Simulation summary

formula & symmetry & system & functional & theoretical bandgap [eV] & measured \\
\hline
ZrSiO4 & Amm2 & - & HSE06@PBE & 6.5 & ZrSiO4 (amorphous): band gap 6.0 eV \\
scandium chloride ScCl3 & - & two-dimensional structure & DFT (PBEsol) & 3.9 & - \\
tetragonal silver bismuth chromium oxide AgBiCr2O8 & I-4 & - & DFT (PBEsol) & 1.3 & - \\
cubic NiWMoAl intermetallic & F-43m & - & r2SCAN meta-GGA & 0.0 & - \\
wurtzite CdO & P63mc & +2% biaxial strain in the (0001) plane & PBE0 & 1.8 & unstrained CdO (phase not stated): band gap 0.84 eV (100 K, indirect, thermoreflectance) \\
indium selenide InSe & - & two-dimensional structure & DFT-LDA & 1.7 & - \\
InAlPSb & Pmm2 & +2.25% uniaxial strain along [100], other dimensions held & PBE+D3 & 0.4 & - \\
tetragonal GeO2 & - & - & DFT (PBEsol) & 1.4 & band gap 4.68 eV (rutile) \\
KLaTiO4 & P4/nmm & +1.6% biaxial strain in the (001) plane & DFT (PBEsol) & 2.3 & unstrained KLaTiO4 (P4/nmm): band gap 4.09 eV (powder) \\
monoclinic AsB3GaPSb2 & Pm & - & r2SCAN meta-GGA & 0.0 & - \\
orthorhombic silver copper oxide AgCuO4 & Imma & uniaxial [010] strain of -1% & DFT (PBE) & 0.0 & - \\
Cd2ZnSeTe2 & P3m1 & - & HSE06@PBE & 1.1 & - \\
monoclinic Al2AsN & Cm & ε_biax = +0.5% in the (010) plane & optB88-vdW & 0.0 & - \\
trigonal magnesium phosphide Mg3P2 & P-3m1 & - & r2SCAN0 & 2.8 & Mg3P2 (Ia-3): band gap 1.6 eV (approximate value) \\
Li2SrTaNbO7 & I4mm & -3% uniaxial strain along [001] & HSE06@PBE & 3.6 & - \\
trigonal scandium indium gallium oxide Sc2InGaO6 & P-3m1 & ε_biax = +1% in the (0001) plane & DFT-LDA & 2.2 & - \\